Computed values

[r²SCAN] YTh2FeSb6 (space group C2): volume = 28 Å³ per atom
[r²SCAN] rhombohedral Cu2CrOsO6 (space group R3): volume = 10 Å³ per atom
[r²SCAN] monoclinic SiB2O5 (space group C2): volume = 14 Å³ per atom
[r²SCAN] tetragonal lead tellurite: volume = 17 Å³ per atom [measured: PbTeO3 (C2/c): volume = 17.46 Å³/atom (295 K, diffraction)]
[HSE06] monoclinic Ra2PbPoO6 (space group C2/m): volume = 17 Å³ per atom
[PBEsol] tetragonal NdPd2Ag5 (space group I4/mmm): volume = 18 Å³ per atom
[r²SCAN+U+rVV10] monoclinic V2O2(SO4)3 (space group C2): volume = 13 Å³ per atom
[r²SCAN] hexagonal LiBeGe (space group P-6m2): volume = 13 Å³ per atom
[r²SCAN] AgCrS2 (space group Fd-3m): volume = 17 Å³ per atom [measured: AgCrS2 (R3m): volume = 18.11 Å³/atom (diffraction)]
[r²SCAN+D4] monoclinic PtBrCl (space group Cm): volume = 26 Å³ per atom
[r²SCAN] cubic Cs2MgSn4 (space group F-43m): volume = 42 Å³ per atom
[PBE] tetragonal Li7BiS2 (space group I41md): volume = 17 Å³ per atom
[HSE06] cubic SrSnO3 (space group Pm-3m): volume = 13 Å³ per atom [measured: SrSnO3 (Pnma): volume = 13.07 Å³/atom (diffraction)]
[r²SCAN] monoclinic Na5Hf2F13 (space group C2/m): volume = 13 Å³ per atom [measured: volume = 13.40 Å³/atom (293 K, diffraction)]
[r²SCAN] orthorhombic Sr2Cu3O5 (space group Immm): volume = 12 Å³ per atom
[r²SCAN+rVV10] cubic SrF2 (space group Fm-3m): volume = 16 Å³ per atom [measured: volume = 15.54 Å³/atom (diffraction)]
[r²SCAN] PbBi3O4Te2 (space group Amm2): volume = 22 Å³ per atom
[r²SCAN] Mg3Ti4V2N9 (space group I41/a): volume = 9 Å³ per atom
[r²SCAN] orthorhombic Y4Rh4Si7 (space group Cmcm): volume = 18 Å³ per atom
[PBE] monoclinic Ni11P2 (space group C2/m): volume = 11 Å³ per atom
[r²SCAN] tetragonal BaSrRhH5 (space group P4/nmm): volume = 15 Å³ per atom
[HSE06] tetragonal CuAlSiSe4 (space group I-4): volume = 23 Å³ per atom
[r²SCAN+rVV10] rhombohedral Tl2MgO2 (space group R-3m): volume = 17 Å³ per atom
[r²SCAN+rVV10] tetragonal KAlSe2 (space group I-42d): volume = 28 Å³ per atom